First-principles data

Crystal  Space group  System  measured  Functional  Remark  Highest Γ-point phonon frequency [cm^-1]
ScZrRhCu  F-43m  +2.25% biaxial strain in the (001) plane, other dimensions held  -  r2SCAN meta-GGA  without LO-TO splitting  226
WTiSi$_3$C$_5$  P3m1  -2.4% uniaxial strain along [11-20], other dimensions held  -  SevenNet-l3i5 (machine-learned potential)  without LO-TO splitting  834
CdGa$_2$SiN$_4$  I-42m  at 10 GPa  -  GGA-PBEsol  without LO-TO splitting  866
Sr$_2$AuAs  R3m  -  -  MACE-MPA-0 (machine-learned potential)  without LO-TO splitting  146
MgSnBr$_6$  R-3  +1.5% biaxial strain in the (0001) plane  -  GGA-PBEsol  without LO-TO splitting  224
CdPt$_3$O$_6$  Cmmm  -  -  r2SCAN meta-GGA  without LO-TO splitting  691
AlRhF$_6$  R-3  +1.5% uniaxial strain along [1-100]  -  r2SCAN meta-GGA  without LO-TO splitting  659
BaZn$_2$GaSi  I4mm  -  -  GGA-PBEsol  without LO-TO splitting  274
Fr$_4$ZnP$_2$  R-3m  -  -  r2SCAN meta-GGA  without LO-TO splitting  408
SrCuSbF  P4/nmm  -  -  r2SCAN meta-GGA  without LO-TO splitting  305
Ca2Os2Ge2C  C2/m  on the lattice of Ca2Fe2Ge2C  -  PET-OMat-S (machine-learned potential)  without LO-TO splitting  1004
Ag$_2$HfP$_2$  P-3m1  -  -  DFT-LDA  without LO-TO splitting  307
InGa$_3$P$_3$Sb  R3m  +0.5% biaxial strain in the (0001) plane  -  SevenNet-0 (machine-learned potential)  without LO-TO splitting  344
Ag$_2$ZnGeTe$_4$  I-4  +2.4% shear strain between [100] and [001]  -  GGA-PBEsol  without LO-TO splitting  213
Pd$_2$AuCu  P4/mmm  -  -  HSE06 hybrid DFT  without LO-TO splitting  206
Pb$_5$S$_2$Se$_2$Te  R3m  +2% uniaxial strain along [0001]  -  r2SCAN meta-GGA  without LO-TO splitting  221
Sc2ZnIn  P4/mmm  +2.25% shear strain between [100] and [001]  -  r2SCAN meta-GGA  without LO-TO splitting  229
NiAs-type CrTe  -  -  -  DFT-LDA  without LO-TO splitting  224
hexagonal-diamond Ge  P6$_3$/mmc  +3% shear strain between [0001] and [11-20]  unstrained Ge (4-layer polytype, P63/mmc): highest zone-centre phonon = 299 cm⁻¹ (powder, Raman)  BEEF-vdW  without LO-TO splitting  277
Sr$_2$CuO$_2$F$_2$  I4/mmm  -  -  r2SCAN meta-GGA  without LO-TO splitting  625
GaAl$_2$As$_3$  P3m1  +1% biaxial strain in the (10-10) plane  -  r2SCAN meta-GGA  without LO-TO splitting  372
MgHgZn$_2$Te$_4$  I-42m  -  -  r2SCAN meta-GGA  without LO-TO splitting  269
CrAs$_2$  C2/m  +4.5% uniaxial strain along [001]  -  GGA-PBEsol  without LO-TO splitting  353
BeO  Pm-3n  at 15 GPa  BeO (bromellite, P63mc) at ambient pressure: highest zone-centre phonon = 1097 cm⁻¹ (Raman)  PET-OMat-S (machine-learned potential)  without LO-TO splitting  1104
SbGa$_3$P$_4$  P3m1  -  -  PET-OMat-S (machine-learned potential)  without LO-TO splitting  351
Ga$_4$TeS$_3$  P3m1  -1.5% biaxial strain in the (0001) plane  -  r²SCAN+D3(BJ)  without LO-TO splitting  351
Ga$_5$PAsSb$_3$  R3m  -0.8% biaxial strain in the (10-10) plane  -  r2SCAN meta-GGA  without LO-TO splitting  351
NaAuCdS$_2$  P3m1  -  -  PET-OMat-S (machine-learned potential)  without LO-TO splitting  229
BaSb  P-6m2  -  -  r2SCAN meta-GGA  without LO-TO splitting  139
wurtzite CdTe  P63mc  -  CdTe (F-43m): highest zone-centre phonon = 141 cm⁻¹ (Raman scattering)  DFT-LDA  without LO-TO splitting  152
BaSr$_3$Mg$_2$As$_4$  Cm  -  -  r2SCAN meta-GGA  without LO-TO splitting  275
Ga$_5$AlP$_4$As$_2$  P3m1  -  -  MACE-MPA-0 (machine-learned potential)  without LO-TO splitting  396